ScRh2NiB in P4/mmm
functional: MACE-MPA-0 (machine-learned potential)
remark: without LO-TO splitting
top optical phonon: 534 cm⁻¹

1T-tin(IV) sulfide, (10-10)-plane biaxial strain: -1.6%
functional: HSE06+D3
remark: without LO-TO splitting
top optical phonon: 357 cm⁻¹
lab value: unstrained SnS2 (P-3m1): highest zone-centre phonon = 339 cm⁻¹ (single crystal, room-temperature far-infrared reflectivity)

MgCdO2 in #160, at 4 gigapascals
functional: r²SCAN
remark: without LO-TO splitting
top optical phonon: 599 cm⁻¹

PbCdSnTe3 in P3m1
functional: r²SCAN
remark: without LO-TO splitting
top optical phonon: 129 cm⁻¹

Cu3P (cuprous phosphide) in #182
functional: HSE
remark: without LO-TO splitting
top optical phonon: 355 cm⁻¹

BaF2 (barium fluoride) in #189
functional: GGA-PBEsol
remark: without LO-TO splitting
top optical phonon: 346 cm⁻¹
lab value: BaF2 (fluorite, Fm-3m): highest zone-centre phonon = 240.9 cm⁻¹ (single crystal, 300 K, Raman spectroscopy)

BaSr2In in I4/mmm
functional: r²SCAN
remark: without LO-TO splitting
top optical phonon: 105 cm⁻¹

KMg4Sb3 in #166, (0001)-plane biaxial strain: +2%
functional: r²SCAN
remark: without LO-TO splitting
top optical phonon: 308 cm⁻¹

CdHg2Zn2Te5 in I-4m2
functional: Stillinger-Weber (force field)
remark: without LO-TO splitting
top optical phonon: 267 cm⁻¹

Cd2HgZnTe4 in P3m1
functional: PET-OMAD-S (machine-learned potential)
remark: without LO-TO splitting
top optical phonon: 179 cm⁻¹

RbCl2 in #139
functional: PET-OMAD-S (machine-learned potential)
remark: without LO-TO splitting
top optical phonon: 360 cm⁻¹

CsRbH2S2 in Pm, +1.5% biaxial strain in the (100) plane, other dimensions held
functional: r²SCAN
remark: doubtful: the differences between the cells may be largely numerical noise or rounding; without LO-TO splitting
top optical phonon: 2661 cm⁻¹